Simulation summary

SrMgAg$_{2}$Ga$_{2}$ intermetallic, film with its surfaces parallel to the (10$\bar{1}$0) planes, about 12 Å thick, with Hg for the outermost Ag / vdW-DF3-opt1 (remark: doubtful) / density of states within about 0.2 eV of the Fermi energy: 0.400 states/eV per atom
NbTi2SiC4 (space group Pm) / MACE-MPA-0 (machine-learned potential) (remark: doubtful: the cells may differ in a second way, such as a distortion that only some of them made, so their differences needn't come from the stated change) / formation energy from the elements: -0.1 eV per atom
BaCa$_{4}$Zn intermetallic (space group P4/mmm), (110) surface plane, 10.8 Å film / PET-OMAD-S (machine-learned potential) / surface formation energy: 0.4 J/m^2
NaLiTe (sodium lithium telluride) (space group Pnma) / MACE-MPA-0 (machine-learned potential) / atomic volume: 25 A^3/atom [lab value: volume = 25.07 Å³/atom (diffraction)]
CaMgCu intermetallic (space group P2$_{1}$/c), (110) surface plane, 8.3 Å film / DFT-r2SCAN / nearest-neighbor distance averaged over all atoms: 2.694 Å / slab thickness between the outermost nuclei: 7.479 Å / shortest interatomic distance: 2.448 Å
Ca$_{2}$Pt$_{4}$ZnSn$_{3}$ intermetallic (space group P$\bar{4}$m2), neutral Sn vacancy (5-fold site), 30-atom cell, from the pure elements / BEEF-vdW (remark: doubtful: it includes the strain energy of another functional's geometry) / E$_{form}$: 0.9 eV
LiCrBr$_{4}$ (lithium chromium bromide), neutral Cr vacancy in a sheet, 36-atom cell / DFT-r2SCAN / geometric thickness (center to center of the outermost atoms): 3.017 Å / avg. 1NN radial relaxation around the defect (+ outward, − inward): 0.097 Å / largest host-atom relaxation distance: 0.200 Å
LiBaAs (lithium barium arsenide) (space group P$\bar{6}$m2), Rb replacing Ba, 1 in 8 / DFT-PBEsol / substitution energy: 2.1 eV